Computed values

Crystal  Symmetry  Case  Functional  Result  expt.
orthorhombic Ag5CdGe2  Pmm2  -  GGA-PBEsol  ρ_calc 9.568 g/cc; mean nearest-neighbour distance 2.838 Å; a 4.638 Å; b 5.858 Å; lattice parameter c 5.091 Å; average distance from the Ge site to its 12 nearest neighbors 2.903 Å  -
trigonal platinum monogermanide  P-3m1  -  r²SCAN  ρ_calc 10.98 g/cc; mean nearest-neighbour distance 2.404 Å; a 3.486 Å; lattice parameter c 15.39 Å; average distance from the Pt site to its 4 nearest neighbors 2.445 Å  -
trigonal LuCoTeSe  P3m1  -  DFT-LDA  ρ_calc 9.650 g/cc; mean nearest-neighbour distance 2.555 Å; a 3.736 Å; lattice parameter c 6.272 Å; average distance from the Lu site to its 7 nearest neighbors 2.872 Å  -
monoclinic HfWSi4  C2/m  -  GGA-PBE  ρ_calc 8.764 g/cc; mean nearest-neighbour distance 2.655 Å; a 8.803 Å; b 3.256 Å; lattice parameter c 6.752 Å; conventional-cell β 111.6 degrees  -
Si  I-43m  +1.2% uniaxial strain along [001]  GGA-PBE  ρ_calc 2.068 g/cc; mean nearest-neighbour distance 2.362 Å; shortest Si–X distance (X in the first shell) 2.354 Å; d_max from Si to its first coordination shell 2.421 Å; ⟨ε_⊥⟩ -0.281 %  unstrained Si (Fd-3m): density 2.33 g/cm³ (bulk)
orthorhombic RuNb2WC4  Pmm2  -  GGA-PBEsol  ρ_calc 10.18 g/cc; mean nearest-neighbour distance 2.196 Å; a 2.828 Å; b 2.929 Å; lattice parameter c 10.21 Å; average distance from the Ru site to its 6 nearest neighbors 2.197 Å  -
W2CGe  P63/mmc  -  r²SCAN  ρ_calc 14.06 g/cc; mean nearest-neighbour distance 2.275 Å; a 3.181 Å; lattice parameter c 12.19 Å; average distance from the W site to its 3 nearest neighbors 2.141 Å  -
trigonal CdCr2SiO6  P-3m1  -  GGA-PBEsol  ρ_calc 4.947 g/cc; mean nearest-neighbour distance 1.869 Å; a 2.950 Å; lattice parameter c 15.16 Å; average distance from the Cr site to its 5 nearest neighbors 2.050 Å  -
hexagonal cesium magnesium trichloride  P63/mmc  -  GGA-PBEsol  ρ_calc 3.176 g/cc; mean nearest-neighbour distance 2.713 Å; a 7.195 Å; lattice parameter c 6.147 Å; average distance from the Mg site to its 6 nearest neighbors 2.492 Å  density 3.09 g/cm³ (hexagonal, CsNiCl3 type, single crystal, X-ray density), a = 7.26, c = 6.18 Å (single crystal, single-crystal X-ray diffraction)
trigonal Sn3SiS4Se4  P-3m1  -  r2SCAN+D3(BJ)  ρ_calc 4.918 g/cc; mean nearest-neighbour distance 2.574 Å; a 3.650 Å; lattice parameter c 24.24 Å; average distance from the Si site to its 6 nearest neighbors 2.431 Å  -
trigonal Pb2SbAuTe5  P3m1  -  rev-vdW-DF2  ρ_calc 8.158 g/cc; mean nearest-neighbour distance 3.065 Å; a 4.358 Å; lattice parameter c 16.97 Å; average distance from the Pb site to its 6 nearest neighbors 3.224 Å  -
orthorhombic KTiOTe  Pmm2  -  GGA-PBE  ρ_calc 3.486 g/cc; mean nearest-neighbour distance 2.345 Å; a 3.613 Å; b 4.808 Å; lattice parameter c 6.323 Å; average distance from the Te site to its 2 nearest neighbors 2.739 Å  -
BaAl2PbO6  R32  -  GGA-PBE  ρ_calc 7.020 g/cc; mean nearest-neighbour distance 2.044 Å; a 5.460 Å; lattice parameter c 13.59 Å; average distance from the Pb site to its 3 nearest neighbors 2.222 Å  -
trigonal Pt4CoAl3  P3m1  -  GGA-PBEsol  ρ_calc 13.45 g/cc; mean nearest-neighbour distance 2.533 Å; a 2.845 Å; lattice parameter c 16.21 Å; average distance from the Pt site to its 12 nearest neighbors 2.756 Å  -
In3P2Sb  C222  -  GGA-PBEsol  ρ_calc 5.176 g/cc; mean nearest-neighbour distance 2.602 Å; a 6.086 Å; b 18.24 Å; lattice parameter c 6.106 Å  -
B1 magnesium selenide  -  -  GGA-PBE  ρ_calc 4.105 g/cc; mean nearest-neighbour distance 2.754 Å; a 5.508 Å; average distance from the Mg site to its 6 nearest neighbors 2.754 Å  density 4.21 g/cm³ (rock salt), a = 5.45 Å (rock-salt, 298 K)
trigonal SnSi2  P-3m1  -  r²SCAN  ρ_calc 3.978 g/cc; mean nearest-neighbour distance 2.462 Å; a 4.057 Å; lattice parameter c 10.24 Å; average distance from the Sn site to its 4 nearest neighbors 2.673 Å  -
trigonal PbGe2SiO8  P3m1  -  GGA-PBEsol  ρ_calc 3.135 g/cc; mean nearest-neighbour distance 1.700 Å; a 5.708 Å; lattice parameter c 9.544 Å; average distance from the Pb site to its 4 nearest neighbors 1.989 Å  -
trigonal W2S3Se  P3m1  -  rev-vdW-DF2  ρ_calc 8.214 g/cc; mean nearest-neighbour distance 2.451 Å; a 3.208 Å; lattice parameter c 12.31 Å; average distance from the W site to its 6 nearest neighbors 2.464 Å  -
RhAuBi4  I422  -  GGA-PBEsol  ρ_calc 12.98 g/cc; mean nearest-neighbour distance 2.980 Å; a 7.068 Å; lattice parameter c 5.815 Å; average distance from the Bi site to its 15 nearest neighbors 3.461 Å  -
tetragonal MnCuTe2  P4/mmm  -  GGA-PBEsol  ρ_calc 7.435 g/cc; mean nearest-neighbour distance 2.747 Å; a 3.885 Å; lattice parameter c 5.531 Å; average distance from the Mn site to its 6 nearest neighbors 2.753 Å  -
cubic NiPtAgAl  F-43m  -  GGA-PBEsol  ρ_calc 11.53 g/cc; mean nearest-neighbour distance 2.629 Å; a 6.072 Å; average distance from the Ni site to its 8 nearest neighbors 2.629 Å  -
monoclinic Co5MnO12  C2/m  -  PBE+D3(BJ)  ρ_calc 4.906 g/cc; mean nearest-neighbour distance 1.874 Å; a 4.870 Å; b 8.436 Å; lattice parameter c 9.071 Å; conventional-cell β 100.3 degrees  -
trigonal TaReS3Se  P3m1  -  PBE+D3(BJ)  ρ_calc 8.146 g/cc; mean nearest-neighbour distance 2.445 Å; a 3.287 Å; lattice parameter c 23.63 Å; average distance from the Ta site to its 6 nearest neighbors 2.488 Å  -
Mg4Hg2SeSTe4  C2  -  r²SCAN  ρ_calc 4.964 g/cc; mean nearest-neighbour distance 2.666 Å; a 6.340 Å; b 18.64 Å; lattice parameter c 6.340 Å; conventional-cell β 90.11 degrees  -
Pb4S2TeSe  Pm  -  rVV10  ρ_calc 7.380 g/cc; mean nearest-neighbour distance 2.931 Å; a 4.424 Å; b 4.402 Å; lattice parameter c 12.70 Å; conventional-cell β 90.11 degrees  -
fluorite-type ruthenium oxide  -  -  GGA-PBEsol  ρ_calc 8.136 g/cc; mean nearest-neighbour distance 2.066 Å; a 4.772 Å; minimum nearest-neighbour distance for Ru 2.066 Å  RuO2 (tetragonal, P42/mnm): density 6.97 g/cm³ (relative density)
hexagonal cadmium(II) sulfide  P63mc  -  GGA-PBE  ρ_calc 4.609 g/cc; mean nearest-neighbour distance 2.566 Å; a 4.192 Å; lattice parameter c 27.36 Å; average distance from the Cd site to its 4 nearest neighbors 2.566 Å  CdS (wurtzite, zincblende): density 4.82 g/cm³ (300 K)
trigonal NiCuIn  P3m1  -  GGA-PBE  ρ_calc 8.923 g/cc; mean nearest-neighbour distance 2.555 Å; a 4.226 Å; lattice parameter c 2.852 Å; average distance from the Ni site to its 14 nearest neighbors 2.890 Å  -
trigonal Zn7HgS8  P3m1  -  GGA-PBE  ρ_calc 4.530 g/cc; mean nearest-neighbour distance 2.371 Å; a 7.787 Å; lattice parameter c 6.385 Å; average distance from the Hg site to its 4 nearest neighbors 2.547 Å  -
ScGe2GaS5  P3m1  -  rVV10  ρ_calc 3.749 g/cc; mean nearest-neighbour distance 2.583 Å; a 3.764 Å; lattice parameter c 15.17 Å; average distance from the S site to its first coordination shell 2.628 Å  -
wurtzite gallium(III) phosphide  -  -  GGA-PBEsol  ρ_calc 4.165 g/cc; mean nearest-neighbour distance 2.351 Å; a 3.832 Å; lattice parameter c 6.315 Å; average distance from the P site to its 4 nearest neighbors 2.354 Å  GaP (P63mc): a = 3.839, c = 6.34 Å (nanostructure, powder X-ray diffraction); GaP (cubic -43m, F-43m): density 4130 kg/m³